Q: What does MEAM (force field) give for Fe2Co (I4/mmm) (at 4 GPa)?
A: The volume per atom is 11.4 Å3/atom.

Task: estimate the HISS result for InGa4As2Sb3 (Imm2) (+1% biaxial strain in the (001) plane).
Answer: volume per atom 27.3 Å3/atom

Task: estimate the r²SCAN result for C2 Cu1 K1 (P4/mmm).
Answer: volume per atom 22.3 Å3/atom
Experiment gives C2 Cu1 K1 (P42/mmc) a volume of 22.92 Å³/atom (diffraction).

Q: What does r²SCAN give for Au2 Li1 Sn1 (Fm$\bar{3}$m)?
A: The volume per atom is 18.1 Å3/atom.

Q: What does HSE06 give for Co1 La2 Mn1 Si6 (Amm2)?
A: The volume per atom is 16.8 Å3/atom.

Q: What does HSE06+D3 give for Mg2Al2S3Te2 (P-3m1) (at 1.5 GPa)?
A: The volume per atom is 22.9 Å3/atom.

Q: What does PET-OMat-S (machine-learned potential) give for Co2 Ge2 Sr1 (Fmmm)?
A: The volume per atom is 17.9 Å3/atom.

Task: estimate the PBEsol result for Zr2Co2Au (Immm).
Answer: volume per atom 15.9 Å3/atom